Calculated properties

Q: What does GGA-PBEsol give for FeIr2Zn intermetallic (space group P4/mmm) ((001) biaxial strain, ε_∥ = +3%, ε_⊥ = 0)?
A: The DOS within ~0.4 eV of E_F is 0.896 states/eV per atom, the largest on-site spin moment is 2.525 μB, the local orbital moment on the most magnetic species is 0.108 μB, the strain energy E_s is 34.08 meV per atom and the average in-plane normal stress (+ tensile, − compressive) is 13.17 GPa.

Task: estimate the r2SCAN meta-GGA result for vanadium gallium oxide (V7Ga2O6) (space group C2/m) (using the Ti7Ga2O6 cell parameters).
Answer: DOS within ~0.4 eV of E_F 0.577 states/eV per atom, near-E_F spin polarization 63.58 % and largest on-site spin moment 1.850 μB

Q: What does r2SCAN meta-GGA give for vanadium telluride (V3Te) (space group I-42m)?
A: The DOS within ~0.4 eV of E_F is 0.928 states/eV per atom.

Task: estimate the r2SCAN meta-GGA result for Sr4Au2O (space group P21/m) (on the lattice of Ba4Au2O).
Answer: DOS within ~0.4 eV of E_F 0.494 states/eV per atom

As measured, CdV2O4 (I41/amd) has an ordered moment of 1.19 μB (powder, for V).
Q: What does optPBE-vdW give for cadmium vanadium oxide (CdV2O4) (space group Cmcm) (remark: not the ground state)?
A: The DOS within ~0.4 eV of E_F is 0.471 states/eV per atom, the near-E_F spin polarization is 22.99 % and the largest on-site spin moment is 0.483 μB.

Task: estimate the GAM result for Ba2CuNi3P8 (space group P-4m2) (-1.2% uniaxial strain along [110]).
Answer: DOS within ~0.4 eV of E_F 0.323 states/eV per atom, strain energy E_s 0.973 meV per atom and uniaxial stress (tension positive) -1.315 GPa

Task: estimate the MGGAC result for hafnium molybdenum chromium nitride (HfMo2CrN4) (space group P3m1).
Answer: DOS within ~0.4 eV of E_F 0.337 states/eV per atom, near-E_F spin polarization 4.28 % and largest on-site spin moment 2.624 μB

Q: What does GGA-PBEsol give for TaRuCu3Pt intermetallic (space group R3m)?
A: The DOS within ~0.4 eV of E_F is 0.825 states/eV per atom.

Task: estimate the DFT-LDA result for barium rhodium silicide (BaRhSi) (space group P213) (under biaxial strain of -1% in the (110) plane).
Answer: DOS within ~0.4 eV of E_F 0.706 states/eV per atom

Task: estimate the WC result for calcium manganese oxide (CaMn7O12) (space group Im-3) (remark: not the ground state).
Answer: DOS within ~0.4 eV of E_F 0.321 states/eV per atom, near-E_F spin polarization 6.99 % and largest on-site spin moment 3.247 μB

Task: estimate the BEEF-vdW result for TaV3Ir2Co4 intermetallic (space group Pmc21).
Answer: DOS within ~0.4 eV of E_F 0.979 states/eV per atom

Task: estimate the GGA-PBEsol result for Sn3Cd3S2Te4 (space group Pm) (using the Sn3Ge3S2Te4 cell parameters).
Answer: DOS within ~0.4 eV of E_F 0.214 states/eV per atom

Q: What does GGA-PBEsol give for Ir2As5O12 (space group C2/m)?
A: The DOS within ~0.4 eV of E_F is 0.368 states/eV per atom, the near-E_F spin polarization is -1.72 % and the largest on-site spin moment is 0.231 μB.

Task: estimate the BEEF-vdW result for ordered Pt2CdIn0.5Ga0.5 (space group P4/mmm).
Answer: DOS within ~0.4 eV of E_F 0.361 states/eV per atom

Q: What does r2SCAN meta-GGA give for Pt2Ni9Ge (space group P4/mmm)?
A: The DOS within ~0.4 eV of E_F is 0.984 states/eV per atom, the near-E_F spin polarization is -59.19 % and the largest on-site spin moment is 0.887 μB.

Q: What does r2SCAN meta-GGA give for gold tin antimonide (AuSn2Sb3) (space group Cm)?
A: The DOS within ~0.4 eV of E_F is 0.244 states/eV per atom.